Calculated properties

compound & space group & case & expt. & theory & remark & result \\
\hline
NbNS & P21/c & - & - & LDA & - & cell volume per atom 13.3 Å³ per atom \\
Li2O & Fm-3m & - & - & WC & - & calculated smallest valence-to-conduction band gap at the same k-point 5.001 eV \\
La2C & P-3m1 & on the lattice of Y2C & - & LDA+SOC & - & electronic density of states near the Fermi level (within about 0.2 eV) 0.647 states/eV per atom; mean Fermi velocity ⟨vF⟩ 3.089 10⁵ m/s \\
K2GeH6 & P-3m1 & - & - & PBEsol & - & formation enthalpy -0.05 eV atom⁻¹ \\
CuAu-ordered GaAlN2 & #115 & - & - & PBEsol & doubtful: two programs disagree under PBEsol & phonon thermal conductivity along the c-axis at 300 K 110.4 W/(m K) \\
Be2Cd3STe4 & R3m & - & - & HSE06 & - & min. optical phonon freq. at Γ (imag. as negative) -151.1 cm-1 \\
Zn2SeTe & #156 & - & - & r2SCAN & - & hole effective mass (harmonic mean over directions) 0.296 m₀ \\
GeSnSSe & #8 & - & - & PBEsol & - & hole effective mass (harmonic mean over directions) 0.235 m₀; G_VRH 21.77 GPa; Hill Young's modulus EH 53.93 GPa; Poisson's ratio (Hill) 0.239; polycrystalline longitudinal sound velocity 3.401 km s⁻¹ \\
PdIn2SnBi & #156 & - & - & PET-OMat-S (machine-learned potential) & - & second-order elastic constant C44 18.58 GPa; Poisson's ratio (Hill) 0.405; polycrystalline longitudinal sound velocity 2.724 km s⁻¹; transverse acoustic velocity vT in polycrystalline form 1.087 km s⁻¹; elastic-constant Debye temperature TD 122.1 K \\
CdO & F-43m & at 9 GPa & CdO (Fm-3m) at ambient pressure: volume = 12.94 Å³/atom (diffraction) & PBEsol & - & cell volume per atom 15.2 Å³ per atom \\
Al4S4BrClI2 & #1 & - & - & rVV10 & - & G_VRH 8.48 GPa; Hill Young's modulus EH 21.77 GPa; Poisson's ratio (Hill) 0.283 \\
Hf3ZrO8 & #6 & - & - & r2SCAN+D3(BJ) & - & hole effective mass (harmonic mean over directions) 1.115 m₀ \\
aluminum & #166 & - & - & r2SCAN & - & electronic density of states near the Fermi level (within about 0.4 eV) 0.209 states/eV per atom; ω_max(Γ) of the simulation cell 431.1 cm-1 \\
InAl3P3As & #156 & - & - & r2SCAN+D3(BJ) & - & calculated smallest valence-to-conduction band gap at the same k-point 2.051 eV \\
PdPt2As2 & R-3m & - & - & r2SCAN & - & cell volume per atom 17.4 Å³ per atom \\
A15 V3Au & - & +1.6% biaxial strain parallel to (110), zero out-of-plane strain & - & r2SCAN+SOC & - & electronic density of states near the Fermi level (within about 0.2 eV) 1.655 states/eV per atom; E_strain 10.18 meV per atom; mean in-plane stress σ∥ (positive = tensile) 6.947 GPa \\
stannite-type Cu2ZnGeTe4 & - & uniaxial strain ∥ [100]: -0.75% & - & r2SCAN & without LO-TO splitting & highest Γ-point phonon frequency 224 cm-1 \\
monoclinic hafnium molybdate & #15 & +2% equibiaxial strain in (001) & - & r2SCAN & - & out-of-plane strain ε⊥ for the (001) orientation -1.422 % \\
HfTa2Mo & P4/mmm & - & - & HSE06 & doubtful: it includes the strain energy of another functional's geometry & formation enthalpy -0.01 eV atom⁻¹ \\
GaAl2Bi3 & #44 & - & - & r2SCAN & - & min. optical phonon freq. at Γ (imag. as negative) 42.47 cm-1; directionally averaged lattice thermal conductivity κL at 300 K 18.71 W/(m K); mean phonon thermal conductivity κph at 300 K, excluding phonon-isotope scattering 18.76 W/(m K) \\
Pb2CaMoO6 & #12 & keeping the Ba2CaMoO6 lattice & - & HISS & without LO-TO splitting & highest Γ-point phonon frequency 799 cm-1 \\
Sr2InSi & C2 & - & - & HSE06 & - & cell volume per atom 32.1 Å³ per atom \\
ZnInPS & R3m & - & - & r2SCAN & - & average electron effective mass 0.15 m₀ \\
LaLu3O6 & #31 & +2% biaxial strain parallel to (100), zero out-of-plane strain & - & r2SCANh & - & calculated energy gap 3.78 eV \\